Computed values

Crystal & Symmetry & Case & Method & Remark & Result & lab value \\
\hline
Ge4H & - & sheet, with F for the outermost H & DFT-PBE & - & ionization potential (IP) 7.01 eV & - \\
Li$_2$ZrMoO$_6$ & R$\bar{3}$, #148 & (11$\bar{2}$0) surface, 7.6 Å film & vdW-DF2 & - & calculated minimum direct band gap 1.956 eV & - \\
CaPb & P4/mmm, #123 & - & SCAN & doubtful: the cell and its end members may not have kept one structure & ΔE$_{mix}$ vs. Fm$\bar{3}$m Ca and Fm$\bar{3}$m Pb -757.8 meV atom⁻¹ & - \\
HfZrSiGe & Pmn2$_1$, #31 & - & PET-MAD-S 1.6 (machine-learned potential) & - & lowest zone-center optical phonon frequency (negative if imaginary) 103.0 cm⁻¹ & - \\
PtTe & R$\bar{3}$m, #166 & - & DFT-PBEsol & - & unit-cell edge length a 3.957 Å; unit cell dimension c 19.76 Å; theoretical density 12.00 g/cc; mean nearest-neighbour (NN) spacing 2.593 Å; minimum interatomic distance 2.593 Å & a = 3.958, c = 19.819 Å (295 K, powder X-ray diffraction) \\
KFe2As2 & I4/mmm & (101) surface, 7.2 Å film & DFT-PBEsol & - & DOS within ~0.2 eV of E$_F$ 0.798 states/eV per atom; degree of spin polarisation around E$_F$ -54.55 %; largest atomic spin magnetic moment 2.226 Bohr magnetons & - \\
Ti$_3$InO$_6$ & R3, #146 & - & MACE-MPA-0 (machine-learned potential) & - & bulk modulus B$_0$ 163 GPa & - \\
ThCr2Si2-type YIr$_2$Si$_2$ & - & - & r2SCAN+SOC & - & DOS within ~0.4 eV of E$_F$ 0.296 states/eV per atom & - \\
MoGeSi & I4mm, #107 & - & DFT (LDA) & - & DOS within ~0.4 eV of E$_F$ 0.200 states/eV per atom & - \\
Fe2Se3O9 & P63/m & - & DFT (r2SCAN) & not the ground state & calculated maximum gap around the Fermi energy 1.265 eV; calculated energy gap between occupied and unoccupied states 1.265 eV & - \\
GaAl$_4$Sb$_5$ & Imm2, #44 & (100) surface, 6.5 Å film & DFT (r2SCAN) & - & CBM depth below vacuum 4.79 eV & - \\
Cs$_8$Mg$_4$SbAs$_3$I$_4$ & P1, #1 & - & DFT (LDA) & doubtful & harmonic average of the effective mass of holes over crystal directions 1.339 m_e & - \\
SnSiGeO6 & P2 & - & DFT (LDA) & - & m$_e$* 0.50 m_e & - \\
Bi$_2$Se$_3$ (bismuth(III) selenide) & Pnma, #62 & (010) surface, 4.1 Å film & DFT-PBEsol & - & mean nearest-neighbour (NN) spacing 2.685 Å; film thickness measured between the outermost atomic centers 2.853 Å; minimum interatomic distance 2.679 Å & - \\
CoAl (cobalt aluminide) & - & thin (110)-oriented layer, about 8 Å thick, with Ru for the outermost Al & DFT-PBE & - & magnetic moment per atom 0.73 μB per atom & - \\
In$_2$GaAlO$_6$ & P$\bar{6}$m2, #187 & neutral Al antisite on the In site, 30-atom cell, from the pure elements & DFT (LDA) & doubtful: it includes the strain energy of another functional's geometry & formation energy -2.39 eV & - \\
TaW$_2$Mo & C2/c, #15 & (001) surface, 9.0 Å film & DFT-PBEsol & - & specific surface energy 3.22 J/m² & - \\
In$_2$AlGaS$_6$ & R3, #146 & neutral Ga antisite on the In site (site 2 of 2), 30-atom cell, from the pure elements & MACE-MPA-0 (machine-learned potential) & - & formation energy 0.12 eV & - \\
NbW$_2$Mo$_2$ & Fmmm, #69 & (010) surface, 6.7 Å film & MACE-MPA-0 (machine-learned potential) & - & specific surface energy 2.86 J/m² & - \\
InGaAlN3 & Cm & Cd substituting for In (site 2 of 2), 1 in 6 & LAK & - & total spin magnetic moment of the cell 1 Bohr magnetons; largest atomic spin magnetic moment 0.214 Bohr magnetons & - \\
Fe$_2$CoNi & Pmmm, #47 & - & DFT-PBE & - & unit-cell edge length a 2.528 Å; cell parameter along the b axis 3.506 Å; unit cell dimension c 5.109 Å & - \\
anatase TiO2 & I41/amd & (110) surface, 6.7 Å film & hybrid DFT (HSE06) & - & calculated E$_{gap}$ 3.77 eV & bulk TiO2 (anatase, I41/amd): band gap = 3.2 eV \\
RhAl & R-3m & - & MACE-MPA-0 (machine-learned potential) & - & volume 13.5 Å³ per atom & - \\
SrAg$_4$PSb & R3m, #160 & - & DFT-PBEsol & - & unit-cell edge length a 4.549 Å; unit cell dimension c 24.39 Å & - \\
Li$_2$AuGa & F$\bar{4}$3m, #216 & neutral Li antisite on the Ga site, 32-atom cell, from the pure elements & DFT-PBEsol & doubtful & formation energy 0.61 eV & - \\
TlGaSe$_2$ (thallium gallium diselenide) & I4/mcm, #140 & (100) surface, 11.7 Å film & DFT-PBE & doubtful: it includes the strain energy of another functional's geometry & specific surface energy 0.09 J/m² & - \\
LiTi$_2$O$_4$ & Imm2, #44 & (010) surface, 6.0 Å film & MACE-MPA-0 (machine-learned potential) & - & specific surface energy 0.60 J/m² & - \\
Zr$_4$N$_4$Cl$_3$I & - & two-dimensional structure & r2SCAN+D3(BJ)-ATM & - & m$_e$* 0.35 m_e & - \\
Na$_2$PtH$_6$ & Fm$\bar{3}$m, #225 & (110) surface, 5.1 Å film & SevenNet-l3i5 (machine-learned potential) & - & specific surface energy 0.18 J/m² & - \\
Ga$_4$As$_3$P & P$\bar{4}$3m, #215 & - & DFT-PBE & - & bulk modulus B$_0$ 65 GPa & - \\
CSi2 & P3m1 & neutral O interstitial, 24-atom cell, C-rich & DFT-PBE & doubtful: it includes the strain energy of another functional's geometry & formation energy -3.69 eV & - \\
Ag & Fm-3m & - & MACE-MPA-0 (machine-learned potential) & - & volume 18.0 Å³ per atom & volume = 16.87 Å³/atom (diffraction) \\